| compound | space group | theory | remark | result | measured |
|---|---|---|---|---|---|
| MnTe | P63/mmc | PBE | not the ground state | cell volume per atom 22.5 A^3/atom | volume = 25.25 Å³/atom (diffraction) |
| AlGa2As3 | P3m1 | LDA | doubtful: it includes the strain energy of another functional's geometry | formation energy -0.38 eV/atom | - |